Computed values

L10 NiFe (P4/mmm), +2.25% uniaxial strain along [110]; DFT (r2SCAN); magnetic moment 1.77 Bohr magnetons per atom [measured: unstrained Fe0.5Ni0.5 (alloy, Fm-3m): saturation moment per atom = 1.65 μB (magnetisation)]
Ta2W3N5 (Amm2); PET-OMat-S (machine-learned potential); cell volume per atom 10.6 Å³ per atom
monoclinic MgHg2S3 (Cm), Imm2 order; r2SCAN0 (remark: doubtful: it includes the strain energy of another functional's geometry); E − E(Cc ordering) 0.137 meV per atom
orthorhombic W2MoReSe8 (Imm2), +2% biaxial strain in the (010) plane; vdW-DF3-opt1; electronic density of states near the Fermi level (within about 0.4 eV) 0.283 states/eV per atom
hexagonal Hf6Bi2As (P-62m); hybrid DFT (HSE06); enthalpy of formation -0.43 eV/atom
In2Ga4AlP7 (R3m); hybrid DFT (HSE06); theoretical lowest direct bandgap 2.061 eV
trigonal Ti2VSSe5 (P3m1); HSE06+D3(BJ); theoretical band gap 0.00 eV
cubic C4H12Br4FeAs (F-43m), at 3 GPa; r2SCAN+rVV10 (remark: doubtful); conduction-band effective mass 5.80 m_e
monoclinic Hf3P4 (C2/m); PET-MAD-S 1.6 (machine-learned potential); polycrystalline shear modulus in the Voigt-Reuss-Hill approximation 67.59 GPa; Young's modulus E in the Hill approximation 159.1 GPa; Hill-averaged Poisson ratio 0.177; longitudinal sound velocity vl (polycrystalline) 4.685 km/s; aggregate shear-wave velocity VS 2.937 km/s; elastic Debye temperature θD 355.0 K
monoclinic HfTiAu2 (C2/m), +1.2% uniaxial strain along [100]; DFT (r2SCAN); cell volume per atom 18.2 Å³ per atom
orthorhombic YCu4Ga (Cmmm); DFT-PBEsol; compression modulus 122 GPa
trigonal Ti2Co4Al3 (P-3m1); SevenNet-l3i5 (machine-learned potential); C44 28.03 GPa; Hill-averaged Poisson ratio 0.410; longitudinal sound velocity vl (polycrystalline) 6.072 km/s; aggregate shear-wave velocity VS 2.367 km/s; elastic Debye temperature θD 342.4 K
triclinic C4H6Cl10Si4 (P-1); r2SCAN+D3(BJ); theoretical band gap 5.70 eV
trigonal AgAuCu3In (P-3m1), P-3m1 order with 0% unlike pairs; HISS; theoretical band gap 0.00 eV
hexagonal Na2SeS (P6_3mc), -0.8% biaxial strain in the (10-10) plane; DSH; theoretical band gap 2.54 eV
triclinic Cd2SnPbP3Bi (P1); DFT (r2SCAN); cell volume per atom 28.9 Å³ per atom
rhombohedral PdPt2Si4 (R-3m), on the lattice of PdNi2Si4; DFT (r2SCAN); electronic density of states near the Fermi level (within about 0.2 eV) 0.245 states/eV per atom
rhombohedral In3GaN4 (R-3m), at 5 GPa; DFT-PBEsol; theoretical band gap 0.51 eV
triclinic TiVMn2S8 (P1); rVV10; magnetic moment 0.50 Bohr magnetons per atom
B-vanadium pentoxide; evGW0@r2SCAN; theoretical band gap 2.73 eV [measured: V2O5 (phase not stated): optical gap = 2.2 eV (undoped)]
monoclinic Y2Sc2InN5 (C2/m); DFT (r2SCAN); strong-absorption onset (α = 10 μm⁻¹) 2.336 eV; R(589 nm) 29.85 %; 589 nm refractive index 3.394; extinction coefficient κ (λ = 589 nm) 0.212; 193 nm refractive index 2.424; extinction coefficient κ (λ = 193 nm) 1.612
monoclinic NbNO2F6 (C2/m), at 1 GPa; rev-vdW-DF2; theoretical band gap 3.55 eV
cubic Ba2RuZnO6 (Fm-3m); MACE-MPA-0 (machine-learned potential) (remark: not the ground state); enthalpy of formation -1.95 eV/atom
C2HgN2S2 (C2/m); DD-PBE0; theoretical lowest direct bandgap 4.483 eV
rhombohedral Mn2CrGeS6 (R3), +3% uniaxial strain along [0001]; DFT-PBEsol; a-axis length 5.825 angstrom; unit-cell parameter c 16.15 angstrom; calculated density 4.482 g/cc; mean nearest-neighbour (NN) spacing 2.280 angstrom; shortest center-to-vertex distance in the Ge coordination polyhedron 2.397 angstrom; largest Ge–ligand distance in the first coordination shell 2.476 angstrom
trigonal NbWOs6 (P-3m1); rMS-RPBEl; electronic density of states near the Fermi level (within about 0.4 eV) 0.880 states/eV per atom
tetragonal Mn6GaGe (P4/mmm), -2% biaxial strain in the (100) plane; DFT (r2SCAN); electronic density of states near the Fermi level (within about 0.2 eV) 0.594 states/eV per atom; spin polarisation near the Fermi level -22.04 %; highest spin magnetic moment among all atomic sites 3.759 μB; E_strained − E_unstrained 5.455 meV per atom; half-trace of the in-plane stress tensor (compression negative) -3.474 GPa
tetragonal Sr4CaHg (P4/mmm); PET-OMAD-S (machine-learned potential); lowest optical phonon frequency at Γ (imaginary shown as negative) 35.32 cm^-1
tetragonal TiMoCo4Ag2 (P-4m2); MACE-MPA-0 (machine-learned potential); enthalpy of formation 0.25 eV/atom
RuIrNi4Al2C (P4/mmm), +2.4% uniaxial strain along [110]; SevenNet-0 (machine-learned potential); cell volume per atom 11.9 Å³ per atom
triclinic C9H5N (P-1), -0.75% biaxial strain in the (001) plane; r2SCAN+rVV10 (remark: doubtful); conduction-band effective mass 1.30 m_e
orthorhombic Sc2AgZn (Cmcm); PET-OMat-S (machine-learned potential); compression modulus 75 GPa